Computed values

ordered Ga<sub>0.25</sub>Al<sub>0.75</sub>P<sub>0.5</sub>Sb<sub>0.5</sub> [R3m, #160], applied [11-20]–[1-100] shear of +1.2% by PBEsol (remark: without LO-TO splitting) → ω<sub>max</sub>(Γ) 425 cm-1
anticotunnite lithium oxide by PBEsol (remark: without LO-TO splitting) → ω<sub>max</sub>(Γ) 668 cm-1; vs experimental value: Li2O (antifluorite, Fm-3m): highest zone-centre phonon = 520 cm⁻¹ (powder, Raman spectroscopy)
Cu1 Ti3 [Fm-3m, #225] by HSE06 (remark: without LO-TO splitting) → ω<sub>max</sub>(Γ) 269 cm-1
monoclinic arsenic selenide, (010) plane strained biaxially by +0.75% by rVV10 (remark: without LO-TO splitting) → ω<sub>max</sub>(Γ) 255 cm-1